First-principles data

hybrid DFT (HSE06) run on Ag1 Al3 Ni2 (space group Cmmm, No. 65) finished: lowest optical phonon at the zone centre (negative if imaginary) = 67.89 cm⁻¹
r²SCAN+D3(BJ) run on Br2 O1 S1 (space group P21/m, No. 11) finished: volume = 26.8 Å³ per atom
hybrid DFT (HSE06) run on Hf1 Rh1 Si2 (space group Pmn21, No. 31) finished: volume = 14.9 Å³ per atom
MACE-MPA-0 (machine-learned potential) run on Au1 O2 Sc2 (space group I4/mmm, No. 139) (remark: doubtful: it relaxed to a cell whose proportions differ from the given one's by over 8%) finished: elastic constant C44 = 18.29 GPa, Poisson's ratio (Hill average) = 0.302, longitudinal speed of sound in a polycrystal = 4.213 km/s, transverse speed of sound in a polycrystal = 2.244 km/s, elastic Debye temperature = 299.2 K
sX-LDA run on Ag1 Br3 Pb1 (space group Pm, No. 6), +2.4% biaxial strain in the (001) plane finished: computed smallest direct gap = 3.385 eV
SevenNet-l3i5 (machine-learned potential) run on Cd2Ga2O5 (space group R3m) finished: bulk modulus = 135 GPa
MN15 run on Al2 Ge1 Mg1 N4 (space group I-42m, No. 121), +1.5% biaxial strain in the (100) plane finished: computed smallest direct gap = 6.092 eV
DFT (r2SCAN) run on Pt1 Te5 (space group P2/m, No. 10) finished: volume = 30.1 Å³ per atom
LAK run on ordered VNbMo0.5W0.5P3 (space group R3, No. 146) (remark: doubtful: it includes the strain energy of another functional's geometry) finished: energy of mixing from VNbMoP3 and VNbWP3 in the R3 structure = -0.409 meV/atom
DFT (r2SCAN) run on Lu1 Na1 O2 (space group P63/mmc, No. 194), +2% uniaxial strain along [1-100] finished: lattice constant a = 3.353 Å, lattice constant c = 11.15 Å, density = 7.122 g/cm³, mean distance to the nearest neighbour = 2.303 Å, shortest distance from O to its first shell of neighbours = 2.236 Å, longest distance from O to its first shell of neighbours = 2.567 Å
hybrid DFT (HSE06) run on A-type Y2O3 finished: volume = 13.5 Å³ per atom; vs measured: Y2O3 (Ia-3): volume 15.07 Å³/atom (298 K, diffraction)
HSE06+D3(BJ) run on Te5Se3O16 (space group Pm) (remark: doubtful: the cell isn't fully relaxed) finished: formation energy = -0.84 eV per atom
DFT (PBEsol) run on Ag3 Au1 Se1 Te1 (space group R3, No. 146), -0.8% biaxial strain in the (0001) plane finished: volume = 22.6 Å³ per atom
DD-r²SCANH run on ordered K0.5Na0.5LiSe (space group P4mm, No. 99), on the lattice of KNaLi2S2 finished: computed band gap = 4.42 eV
DFT (PBEsol) run on Ga1 In3 N7 Sc3 (space group R3m, No. 160) finished: electron effective mass = 0.41 electron masses
optPBE-vdW run on At2 Be1 (space group C2/c, No. 15) finished: volume = 39.3 Å³ per atom
hybrid DFT (HSE06) run on HfZr2Cu (space group P4/mmm), +0.8% biaxial strain in the (001) plane (remark: without LO-TO splitting) finished: highest zone-center phonon = 169 cm⁻¹
DFT (r2SCAN) run on ordered In0.2Ga0.2Al0.6Sb (space group Imm2, No. 44) finished: volume = 30.5 Å³ per atom
r²SCAN+SOC run on Tl2BaSn2Te4 (space group C2/m) finished: hole mass (harmonic mean over directions) = 0.207 m_e
MACE-MPA-0 (machine-learned potential) run on Ir2 Sm1 Sn2 (space group I4/mmm, No. 139) finished: lowest optical phonon at the zone centre (negative if imaginary) = 60.81 cm⁻¹
DFT (r2SCAN) run on ZrTiP2O (space group C2/m) finished: mean distance from the P site to its first shell of neighbours = 2.572 Å
DFT (r2SCAN) run on TaRh (space group P21/m) finished: phonon-limited resistivity at 300 K = 23.7 μΩ cm
DFT (PBEsol) run on N2 Si1 (space group Pa-3, No. 205) finished: static dielectric constant = 11.1
PET-MAD-S 1.6 (machine-learned potential) run on Ti6Si2C (space group P4/mmm) finished: lowest optical phonon at the zone centre (negative if imaginary) = 162.5 cm⁻¹